{"formula": "CrOCl", "sg": "Pmmn", "xc": "PBE0", "Cr spin moment [Bohr magnetons]": 2.47}
{"formula": "CrAs", "sg": "Pnma", "xc": "vdW-DF2", "Cr spin moment [Bohr magnetons]": 2.61, "As spin moment [Bohr magnetons]": 0.00, "experiment": "ordered moment = 1.67 μB (MnP type, for Cr, double-helix order)"}
{"formula": "spinel cadmium dichromium tetraoxide", "xc": "optB86b-vdW", "Cr spin moment [Bohr magnetons]": 2.37}
{"formula": "rutile chromium(IV) oxide", "sg": "P4_2/mnm", "xc": "HSE06+D3", "Cr spin moment [Bohr magnetons]": 1.79}
{"formula": "orthorhombic chromium diantimonide", "sg": "Pnnm", "xc": "vdW-DF3-opt2", "Cr spin moment [Bohr magnetons]": 2.54, "experiment": "ordered moment = 1.9 μB (orthorhombic marcasite, for Cr, neutron diffraction)"}
{"formula": "orthorhombic chromous orthosilicate", "sg": "Fddd", "xc": "HSE06+D3", "remark": "D3 may have made this false", "Cr spin moment [Bohr magnetons]": 2.99}
{"formula": "K3Cr2P3S12", "sg": "P21/c", "xc": "rev-vdW-DF2", "remark": "it relaxed far from the starting structure", "Cr spin moment [Bohr magnetons]": 2.62}
{"formula": "CrSi", "sg": "P213", "xc": "r2SCAN+D3", "Cr spin moment [Bohr magnetons]": 1.90}
{"formula": "tetragonal B3Cr5", "sg": "I4/mcm", "xc": "r2SCAN+rVV10", "Cr spin moment [Bohr magnetons]": 0.00}
{"formula": "pseudo-hollandite Cr5Se8Tl", "xc": "SCAN", "Cr spin moment [Bohr magnetons]": 2.80}
{"formula": "spinel mercury thiochromite", "xc": "OFR2", "Cr spin moment [Bohr magnetons]": 2.68, "experiment": "ordered moment = 2.7 μB (for Cr, give or take 0.1, at 1.5 K, by neutron diffraction, on a powder)"}
{"formula": "monoclinic chromium tetraphosphide", "sg": "C2/c", "xc": "revPBE+D3", "Cr spin moment [Bohr magnetons]": 0.00}